Simulation summary

Gd2Cr3Mn9As7 in P-6
functional: PBE+U
largest spin moment on one atom: 6.970 μB

NaAu in Fd-3m
functional: DFT (PBE)
lowest optical phonon at the zone centre (negative if imaginary): 57.03 cm⁻¹

Ta2CSi in R-3m
functional: SCAN
density of states within about 0.2 eV of the Fermi level: 0.626 states/eV per atom
mean Fermi velocity: 5.398 10⁵ m/s

wurtzite ZnS
functional: DFT (PBEsol)
energy relative to the zinc blende structure: 2.76 meV/atom

LaScF6 in P-3m1
functional: DFT (PBE)
volume: 15 Å³ per atom

LuLaSn6 in P4/mmm
functional: DFT (PBE)
remark: doubtful
density of states within about 0.2 eV of the Fermi level: 0.549 states/eV per atom

HfSnS4 in P3m1, biaxially strained by -1% in the (0001) plane
functional: PBE0
computed band gap: 2.6 eV

GaAlNAs in P3m1, +2% biaxial strain in the (0001) plane, other dimensions held
functional: DFT (PBE)
density of states within about 0.4 eV of the Fermi level: 0.104 states/eV per atom
energy relative to the unstrained cell: 8.022 meV/atom
mean in-plane stress, positive in tension: 3.664 GPa

InGaS3 in R3c, shear strain of +4.5% between the [11-20] and [1-100] directions
functional: HSE06@PBE
remark: doubtful: the step to a band edge, which was taken from another method's bands, may not hold here
computed band gap: 0.9 eV
measured: unstrained InGaS3 (P61): band gap 2.73 eV (imaging spectroscopic ellipsometry)

AgCuAl4 in P4/mmm
functional: DFT-LDA
density of states within about 0.2 eV of the Fermi level: 0.311 states/eV per atom

Ag2In2SSe3 in C2
functional: MACE-MPA-0 (machine-learned potential)
shear modulus (Hill average): 11.55 GPa
Young's modulus (Hill average): 31.73 GPa

Sb3Ga4As7 in R3m
functional: SCAN
remark: doubtful: it includes the strain energy of another functional's geometry
formation energy: -0.1 eV per atom

HfVGa4 in Pmmm
functional: PET-OMat-S (machine-learned potential)
lowest optical phonon at the zone centre (negative if imaginary): 52.09 cm⁻¹

Mg2HfSiO6 in R3, uniaxial strain ε = +2.4% along [0001]
functional: HSE06@PBE
computed smallest direct gap: 6.615 eV

body-centered cubic Mo
functional: DFT (PBE)
volume: 16 Å³ per atom
measured: volume 15.58 Å³/atom (diffraction)

Ti5HfCN5 in Cm, uniaxial strain ε = -1% along [100]
functional: PET-MAD-S 1.6 (machine-learned potential)
energy relative to the unstrained cell: 1.426 meV/atom
uniaxial stress, positive in tension: -4.613 GPa